Computed values

At the r²SCAN level, K2ScSi4O10F (I4/m) shows an εs of 6.

According to r2SCAN+U and HSE06, FeSb3(PO4)6 (R3) has an εs of 7.

According to r²SCAN, Sr4Ta2O9 (strontium tantalum oxide) (P63/m) has an εs of 18. In the lab, Sr4Ta2O9 (phase not stated) shows a static permittivity of 38 (ceramic, at microwave frequency).

According to r²SCAN, LuCuW2O8 (P2/c) has an εs of 18.

According to r²SCAN, K2LiAlP2 (potassium lithium aluminum phosphide) (Ibam) has an εs of 10.

At the r²SCAN level, YRhTeO6 (P-31c) shows an εs of 12.

At the r²SCAN level, La2MgO4 (lanthanum magnesium oxide) (I4/mmm) shows an εs of 46.

At the r²SCAN level, BaCO3 (Pmmn) shows an εs of 12. As measured, BaCO3 (Pnma) has a static permittivity of 7.01 (powder, coaxial line at 900 MHz).

At the r2SCAN and r2SCAN+rVV10 level, ZnSn2Se4 (zinc tin selenide) (C2) shows an εs of 19.

According to r2SCAN and r2SCAN+rVV10, C5H9LuN2O8 (C2221) has an εs of 6.

According to r²SCAN, alpha-LiAlO2 (R-3m) has an εs of 11.

According to r2SCAN and HSE06, cupric metaphosphate (C2/c) has an εs of 6.